Simulation summary

- HgP₂Rb₄ (space group R3̄m): PET-OMAD-S (machine-learned potential) C44 4.25 GPa, polycrystalline Poisson's ratio ν (Hill average) 0.311, polycrystalline longitudinal elastic wave velocity vl 2.580 km s⁻¹, vt (polycrystal) 1.351 km s⁻¹, Debye temperature derived from elastic moduli 132.9 K
- CaPdTe (space group P6̄m2): PBEsol volume 23.7 Å^3/atom
- Fe₇Pd₂ (space group P3̄1m), at the lattice parameters of Co₂Fe₇: PET-OMat-S (machine-learned potential) softest optical mode frequency at q = 0 (negative if unstable) 127.3 cm⁻¹
- bromellite (BeO), +1% equibiaxial strain in (101̄0): LDA total energy per atom referenced to zero strain 2.138 meV per atom, average in-plane stress (tensile positive) 5.075 GPa
- LaMgNi₂ (space group R3̄m): HSE12s+SOC volume 19.4 Å^3/atom
- AlGaSb2O8 (space group P2), +0.5% biaxial strain in the (001) plane: r2SCAN (remark: without LO-TO splitting) highest phonon wavenumber at q = 0 (without LO–TO splitting) 787 cm⁻¹
- F₆MoNi (space group R3̄): r2SCAN+rVV10 (remark: doubtful) electron effective mass 7.64 m0
- CaP₂RhRu (space group I4̄m2): PBEsol (remark: without LO-TO splitting) highest phonon wavenumber at q = 0 (without LO–TO splitting) 414 cm⁻¹
- In2AlAs2Sb (space group I-4m2), at 1.5 GPa: HSE06 calculated Eg 0.90 eV
- Ge₂Nb (space group I4/mmm): r2SCAN+SOC calculated Eg 0.00 eV [experiment: Ge2Nb (P6222): band gap 0 eV (a metal, no gap)]
- Ta2CrMn2Re (space group C2/m): PET-OMat-S (machine-learned potential) volume 14.2 Å^3/atom
- C₂Hf₃S₂Zr (space group P3m1): HISS density of states within about 0.2 eV of the Fermi energy 0.159 states/eV per atom
- CInTi₂ (space group R3m), at the lattice parameters of MgTi₂C: PBEsol (remark: without LO-TO splitting) highest phonon wavenumber at q = 0 (without LO–TO splitting) 649 cm⁻¹
- NbPtSe₈Sn₂ (space group P2/m): HSE12s density of states within about 0.4 eV of the Fermi energy 0.230 states/eV per atom
- AsZr₂ (space group P4/nmm): HSE06 volume 19.6 Å^3/atom
- CsPS₂ (space group R3̄m): PBEsol electron effective mass 0.22 m0
- CuScSe₂ (space group Pmm2), under 0.5 GPa pressure: r2SCAN+D3(BJ) (remark: without LO-TO splitting) highest phonon wavenumber at q = 0 (without LO–TO splitting) 307 cm⁻¹
- ordered AlP₀.₄As₀.₆ (space group I4̄m2): r2SCAN (remark: doubtful) electron effective mass 0.33 m0
- KRbTe (space group F4̄3m): HSE06 theoretical density 2.836 g/cm³, average nearest-neighbour interatomic distance 3.633 Å, a 8.390 Å, average nearest-neighbor distance at the 4-coordinate K site 3.633 Å
- W3VCN (space group Imm2), -1.5% biaxial strain in the (010) plane: r2SCAN volume 11.5 Å^3/atom
- BiS₆Sb₃ (space group Cm), under 1 GPa pressure: rVV10 (remark: doubtful) largest Bi–ligand distance in the first coordination shell 2.923 Å
- BiCdPSi (space group I2₁2₁2₁): r2SCAN a 5.876 Å, lattice parameter b 6.254 Å, unit-cell parameter c 11.62 Å, theoretical density 5.918 g/cm³, average nearest-neighbour interatomic distance 2.474 Å, distance from cadmium to the closest atom in its first coordination shell 2.642 Å
- PbSe₂Sn (space group P4/mmm), +0.8% equibiaxial strain in (001): r2SCAN softest optical mode frequency at q = 0 (negative if unstable) -74.87 cm⁻¹
- Hf2TaSe3Te3 (space group P3m1), -4.5% biaxial strain in the (0001) plane, other dimensions held: rVV10 softest optical mode frequency at q = 0 (negative if unstable) 22.07 cm⁻¹
- F₆FeIn (space group P1̄), ε_[112̄0] = -0.5%, uniaxial: PBEsol highest Γ-point phonon frequency of the simulation cell 592.1 cm⁻¹, maximum spin magnetic moment on a single atom 4.039 μ_B, total energy per atom referenced to zero strain 0.029 meV per atom, uniaxial stress (tension positive) -0.132 GPa
- ordered PtSe₁.₂Te₀.₈ (space group P3m1), ε_[112̄0] = +1.5%, uniaxial: rVV10 density of states within about 0.4 eV of the Fermi energy 0.369 states/eV per atom, total energy per atom referenced to zero strain 1.706 meV per atom, uniaxial stress (tension positive) 1.565 GPa
- Ag₂HgI₄ (space group I4̄2m): r2SCAN softest optical mode frequency at q = 0 (negative if unstable) 27.75 cm⁻¹
- Hf2Mo2C3N (space group Pmmm): PET-OMat-S (machine-learned potential) K0 248 GPa
- F₅MoNa₂ (space group P4/mmm): LDA (remark: not the ground state) net magnetization 0.38 μB per atom
- Pd2PtTeS5 (space group Cm): HSE06+D3(BJ) volume 18.2 Å^3/atom
- CuLi₄ (space group I4/mmm): HSE06 K0 19 GPa
- CuNb (space group P6₃/mmc): r2SCAN+SOC volume 16.3 Å^3/atom